Computed values

Ga3AsSb2 in Cmc21; r2SCAN; energy of formation: -0.28 eV per atom
Ir4Bi4Se3S in R3; HSE06; lattice constant a: 8.834 Å; lattice constant c: 10.92 Å; density: 12.65 g/cm³; mean distance to the nearest neighbour: 2.561 Å
intermetallic WRh2Cu in I4/mmm; PBEsol; lowest optical phonon at the zone centre (negative if imaginary): 139.8 cm⁻¹; resistivity from phonons at 300 K (in the basal plane): 11.05 μΩ cm; resistivity from phonons at 300 K (along c): 7.046 μΩ cm; electron-phonon coupling constant λ: 0.234; electrons' mean free path at 300 K: 11.51 nm
YSc2InN4 in I-4m2; PBEsol on HSE06 bands with spin–orbit coupling; hole mobility at 300 K (in the basal plane): 162.1 cm²/(V s); hole mobility at 300 K (along c): 9.265 cm²/(V s); hole mobility at 300 K (in the strained plane, on average): 162.1 cm²/(V s); hole mobility at 300 K (normal to the strained plane): 9.265 cm²/(V s)
lithium scandium arsenide (Li3ScAs2) in P-3m1; optB88-vdW; density of states within about 0.2 eV of the Fermi level: 0.060 states/eV per atom
intermetallic CuIn4 in Pm-3m; HSEsol; calculated band gap: 0.00 eV
ordered Ge1.5Si1.5C in R3m; r2SCAN+SOC; energy of formation: 0.44 eV per atom
tin vanadium sulfide (SnVS4) in R3m, constrained to the SnMoS4 lattice; rVV10; density of states within about 0.2 eV of the Fermi level: 0.329 states/eV per atom; spin polarisation near the Fermi level: -18.37 %; largest spin moment on one atom: 1.018 μB
Si2MoVN4 in P3m1; r2SCAN (remark: without LO-TO splitting); top optical phonon: 913 cm⁻¹
strontium barium copper arsenide (SrBaCu2As2) in P-3m1; r2SCAN; density of states within about 0.2 eV of the Fermi level: 0.096 states/eV per atom; shear modulus (Hill average): 41.55 GPa; Young's modulus (Hill average): 101.5 GPa; elastic constant C11: 132.7 GPa; elastic constant C12: 31.48 GPa; elastic constant C13: 33.15 GPa
AlNbO4 in Pnc2, +2.4% uniaxial strain along [100], other dimensions held; PBEsol (remark: without LO-TO splitting); top optical phonon: 843 cm⁻¹
hafnium palladium nickel germanide (HfPdNi2Ge2) in P4mm, under biaxial strain of +2% in the (001) plane; PBEsol; resistivity from phonons at 300 K (in the basal plane): 52.74 μΩ cm; resistivity from phonons at 300 K (along c): 87.87 μΩ cm; electron-phonon coupling constant λ: 0.829; electrons' mean free path at 300 K: 2.095 nm
TiSnS3Se in Pm; LDA; energy of formation: -0.93 eV per atom
copper zinc lead oxide (Cu2ZnPbO4) in C2/m; r2SCAN-L (remark: doubtful: it includes the strain energy of another functional's geometry); energy of formation: -0.96 eV per atom
scandium indium nitride (Sc2InN3) in P-3m1, ε_biax = -3.6% in the (0001) plane, all other strains zero; GW (G0W0 from r2SCAN); calculated smallest direct gap: 3.132 eV
NaCl-type SrO, under biaxial strain of +1.6% in the (001) plane; r2SCAN; volume: 17.6 Å³ per atom [measured: unstrained SrO (Fm-3m): volume 17.18 Å³/atom (diffraction)]
titanium germanide (TiGe2) in I4/mmm; rSCAN; volume: 16.0 Å³ per atom [measured: TiGe2 (Fddd): volume 15.97 Å³/atom (diffraction)]
intermetallic Ir2AuZn4 in Cmmm; r2SCAN-L (remark: doubtful: it includes the strain energy of another functional's geometry); energy of formation: -0.25 eV per atom
Sc2Si2S7 in C2/m; r2SCAN; volume: 22.3 Å³ per atom
ordered MnS0.8Se0.2 in Cm, constrained to the Cd5S4Se lattice; r2SCAN; largest spin moment on one atom: 4.586 μB
TaWNiCu in Pmmm; PBEsol (remark: without LO-TO splitting); top optical phonon: 236 cm⁻¹
InAgCu2Sn8 in I4/mmm; HSE06; density of states within about 0.4 eV of the Fermi level: 0.365 states/eV per atom; elastic constant C11: 82.89 GPa; elastic constant C12: 37.52 GPa; elastic constant C13: 49.94 GPa; elastic constant C33: 65.33 GPa; elastic constant C44: -7.91 GPa
Cu2InGaS4 in I-42m; r2SCAN+D3(BJ)-ATM; energy of formation: -0.73 eV per atom
Mo2Cr3Fe in R-3m; OFR2; calculated band gap: 0.00 eV
indium aluminum telluride (InAlTe3) in R3c; LDA; energy of formation: -0.27 eV per atom
cesium rubidium iodide (CsRb2I3) in P-3m1; r2SCAN; lowest optical phonon at the zone centre (negative if imaginary): 36.29 cm⁻¹
RbLiCdO2 in C2/m, +3% biaxial strain in the (001) plane; r2SCAN; calculated band gap: 1.63 eV
gold silicide (Au3Si) in I4/mcm, constrained to the Ir3Si lattice; MS-PBEl; density of states within about 0.2 eV of the Fermi level: 0.344 states/eV per atom
hafnium sulfide (Hf3S) in R-3c; LDA; density of states within about 0.2 eV of the Fermi level: 0.671 states/eV per atom
Sr2PtCuAs2 in P-6m2; PET-MAD-S 1.6 (machine-learned potential); lowest optical phonon at the zone centre (negative if imaginary): 59.80 cm⁻¹
Rb2H2Te in C2/c, +1.6% biaxial strain in the (100) plane; PBEsol; volume: 30.2 Å³ per atom
orthorhombic BaSi2 in Pnma, -0.8% biaxial strain in the (010) plane; PBEsol (remark: doubtful); static permittivity: 20.6